Calculated properties

Al2SeS (space group P-6m2), +0.8% biaxial strain in the (0001) plane / PBE+D3(BJ) / lowest optical phonon at the zone centre (negative if imaginary): 24.65 cm⁻¹ / mean electronic relative permittivity: 6.304
BiFeO3 (space group P4mm), -1.5% biaxial strain in the (001) plane / rev-vdW-DF2 / largest spin moment on one atom: 3.639 μB / energy relative to the unstrained cell: 4.185 meV/atom / mean in-plane stress, positive in tension: -3.311 GPa [experimental value: unstrained BiFeO3 (R3c): ordered moment = 3.75 μB (for Fe)]
orthorhombic PdAuSn₈ (space group C222), biaxially strained by +2% in the (001) plane / GGA-PBE / density of states within about 0.2 eV of the Fermi level: 0.465 states/eV per atom / mean in-plane stress, positive in tension: 1.567 GPa
half-Heusler YPdBi (space group F-43m) / SevenNet-0 (machine-learned potential) / lowest optical phonon at the zone centre (negative if imaginary): 116.6 cm⁻¹
tetragonal RuCo₂TiSi₈ (space group P4/mmm), lattice fixed to that of RuCo₂NiSi₈ / GGA-PBEsol / mean distance to the nearest neighbour: 2.285 Å / mean distance from the Ti site to its 8 nearest neighbours: 2.448 Å
AuGd (space group Pm-3m) / DFT-LDA / net moment: 3.5 μB per atom
orthorhombic Ge₁₅C (space group Amm2) / GGA-PBEsol (remark: doubtful: it includes the strain energy of another functional's geometry) / energy of formation: 0.2 eV per atom
rhombohedral In₂PAs (space group R3m), biaxially strained by +2.4% in the (11-20) plane / GGA-PBE / energy relative to the unstrained cell: 10.30 meV/atom / mean in-plane stress, positive in tension: 2.432 GPa
tetragonal HfSiS (space group P4/nmm), 6 GPa / GGA-PBEsol / lattice constant a: 3.458 Å / lattice constant c: 7.819 Å / density: 8.476 g/cm³ / mean distance to the nearest neighbour: 2.546 Å / mean distance from the Hf site to its 9 nearest neighbours: 2.670 Å [experimental value: HfSiS (tetragonal PbFCl type, P4/nmm) at ambient pressure: a = 3.52, c = 8 Å]
CrMoC2 (space group P4/mmm), on the lattice of CrTaC2 / PET-OMat-S (machine-learned potential) / bulk modulus: 176 GPa
B2 MnNi / GGA-PBEsol / net moment: 2.2 μB per atom
trigonal Ga₂NAs (space group P3m1), -1% axial strain in the [11-20] direction / GGA-PBE / density of states within about 0.2 eV of the Fermi level: 0.143 states/eV per atom / energy relative to the unstrained cell: 0.661 meV/atom / uniaxial stress, positive in tension: -1.094 GPa